Calculated properties

formula  symmetry  case  lab value  method  remark  result
hexagonal Fe2Mo3O8  P63mc  -  band gap = 1.0 eV (polar hexagonal A2Mo3O8 (kamiokite type), single crystal, optical transmittance), density = 6.02 g/cm³ (kamiokite, X-ray density from cell)  r2SCANh  -  calculated smallest direct gap 1.14 eV; calculated E_gap with SO coupling 1.13 eV; density 6.11 g/cm3; energy above the convex hull of competing phases -34 meV atom⁻¹
monoclinic AlBeF5  C2/c  -  -  a fit to the RPA's screening (on r2SCAN's bands)  -  screening wavenumber 1.51 Å⁻¹
hexagonal BeNaP(0001) surface  P63/mmc  -  -  r2SCAN+rVV10  may be polar  surface energy σ 1.27 J/m²
tetragonal CoGeY  P4/nmm  double counting: fixed, bands: r2scan, kelvin: 600  -  r2SCAN+DMFT at 600 K with a fixed double counting  with mostly assumed scattering  paramagnetic DMFT electronic thermal conductivity at 600 K 14.7 W/(m·K)
rhombohedral BiSbSc2  R-3m  -  -  r2SCAN  -  cell volume per atom 26.3 Å3/atom
monoclinic Bi2Cs2O12V2W  C2/c  -  -  r2SCAN  -  bulk modulus 34 GPa
monoclinic AsAuTe  C2/c  -  -  r2SCAN+rVV10  -  formation energy per atom -0.05 eV atom⁻¹
monoclinic Cs2GaORbS2  P21/c  -  -  HSE06  -  κL along the highest-κL direction (BTE, HSE06, 300 K) 0.35 W/(m·K)
orthorhombic N3ScTi2  Immm  -  -  r2SCAN  -  bulk modulus 266 GPa
orthorhombic lead zirconium oxide  -  -  -  r2SCANh  -  magnetic moment 0.00 μB/atom
triclinic Bi5O15V3  P1  -  -  r2SCAN+U  -  density 7.14 g/cm3; energy above the convex hull of competing phases 37 meV atom⁻¹
monoclinic Cu2O2Pb  C2/c  temperature: 300  -  r2SCAN+U  -  largest eigenvalue of κ_lat (r2SCAN+U, phonon BTE, T = 300 K) 3.33 W/(m·K); average κL at 300 K without isotope scattering (r2SCAN+U, phonon BTE) 2.78 W/(m·K); Γ_4ph/Γ_total of heat-carrying phonons at 300 K (r2SCAN+U, BTE) 21.6 %; phonon mean free path at 50% cumulative lattice thermal conductivity at 300 K (BTE, r2SCAN+U) 18.1 nm; lattice thermal conductivity along the a axis at 300 K from the Boltzmann transport equation with r2SCAN+U 3.24 W/(m·K); r2SCAN+U phonon thermal conductivity in the b direction at 300 K from the Boltzmann transport equation 2.47 W/(m·K)
Tb3HfS6  P21/m  -  -  r2SCAN+rVV10  -  bulk modulus 103 GPa
cubic B6Mg4O13  I-43m  -  -  DD-r2SCANH  -  Eg^dir − Eg (DD-r2SCANH) 0.22 eV
cubic AgIn4Rh3  Im-3m  -  -  r2SCAN+rVV10  -  magnetic moment 0.00 μB/atom
MgZnO2  Pnma  -  -  r2SCAN+rVV10  -  cell volume per atom 9.5 Å3/atom
rhombohedral AlO2Pt  R-3m  -  -  r2SCAN  -  cell volume per atom 10.4 Å3/atom
CuInTe2  I-42d  -  density = 6.1 g/cm³ (chalcopyrite), cohesive energy = 2.78 eV per atom (mass spectrometry)  r2SCAN+rVV10  -  density 6.04 g/cm3; energy above the convex hull of competing phases -27 meV atom⁻¹; cohesive energy 3.28 eV atom⁻¹
Cs7B12H12  R-3m  wavelength: 555, thickness: 200  -  r2SCAN  -  reflectance contrast between polarisations at 555 nm 2 points
tetragonal N4OTi4  I4/m  -  -  r2SCAN  -  cell volume per atom 10.0 Å3/atom
ErCoSb  F-43m  -  -  r2SCAN  -  shear modulus μ 55 GPa; E-modulus 137 GPa
tetragonal ordered Zr0.5Ti0.5RuRhAl  P4mm  -  -  HSE06  -  calculated Eg 0.00 eV
Mg6Zn2NiO9  P-3m1  temperature: 300, grain: 20  -  Boltzmann equation in r2SCAN  without scattering by spins  average κL at 300 K (BTE, r2SCAN) 11.13 W/(m·K); lowest directional κL at 300 K (r2SCAN, phonon BTE) 6.82 W/(m·K); r2SCAN Boltzmann-transport lattice thermal conductivity anisotropy (highest/lowest direction) at 300 K 1.95; mean phonon thermal conductivity κph at 300 K and 20 nm grain size calculated with the r2SCAN functional 6.5 W/(m·K)
hexagonal CuAlO2 (copper(I) aluminate)  P63/mmc  -  -  r2SCAN+U  -  shear modulus μ 84 GPa; E-modulus 218 GPa